DFT (PBE) run on TiO2 [No. 62] finished: calculated minimum vertical band gap = 3.193 eV [measured: TiO2 (anatase, I41/amd): smallest direct gap = 3.98 eV (experiment quoted from earlier work)]
PBE0@PBE run on (001)-oriented LiBeAs surface [No. 129], film thickness 6.1 Å finished: calculated minimum vertical band gap = 2.735 eV
hybrid DFT (HSE06) run on (11-20)-oriented CaGa2As2 surface [No. 166], film thickness 8.1 Å finished: calculated minimum vertical band gap = 0.740 eV
GLLB-SC run on (001)-oriented AlTaO4 surface [No. 13], film thickness 9.8 Å finished: calculated minimum vertical band gap = 5.461 eV
MS2 run on 2H-WTe2, two-dimensional crystal, number of layers: 3 finished: calculated minimum vertical band gap = 1.030 eV
HSE06@PBE run on InGa3P4 [P3m1] finished: calculated minimum vertical band gap = 1.548 eV
HSE06@PBE run on MgCd2ZnS4 [P3m1] finished: calculated minimum vertical band gap = 2.562 eV
HSE06@PBE run on YAlO3 [No. 167] finished: calculated minimum vertical band gap = 7.079 eV
HSE06@PBE run on ZrO2 [Pca21] finished: calculated minimum vertical band gap = 6.070 eV [measured: ZrO2 (monoclinic, P21/c): smallest direct gap = 5.3 eV (electron energy loss spectroscopy)]
HSE06@PBE run on (100)-oriented ZnSnO3 surface [No. 12], film thickness 18.9 Å finished: calculated minimum vertical band gap = 2.296 eV [measured: bulk ZnSnO3 (R-3): band gap = 3.7 eV (powder, optical absorption)]
PBE0@PBE run on (11-20)-oriented Al2AsSb surface [No. 156], film thickness 8.4 Å finished: calculated minimum vertical band gap = 2.535 eV
hybrid DFT (HSE06) run on (11-20)-oriented AlBN2 surface [No. 156], film thickness 7.1 Å finished: calculated minimum vertical band gap = 3.639 eV
revPBE run on 2H-SnS2 [No. 164], two-dimensional crystal, number of layers: 2 finished: calculated minimum vertical band gap = 1.790 eV [measured: bulk SnS2 (CdI2 type (C6), P-3m1): smallest direct gap = 2.88 eV (direct transition, optical absorption)]
HSE06@PBE run on InGaS2 [No. 160], two-dimensional crystal, number of layers: 3 finished: calculated minimum vertical band gap = 1.945 eV
HSE06@PBE run on Re3Se4Cl [No. 2] finished: calculated minimum vertical band gap = 1.885 eV
HSE06@PBE run on Al5P4As [I-4], (100) surface, 17.4 Å film finished: calculated minimum vertical band gap = 1.695 eV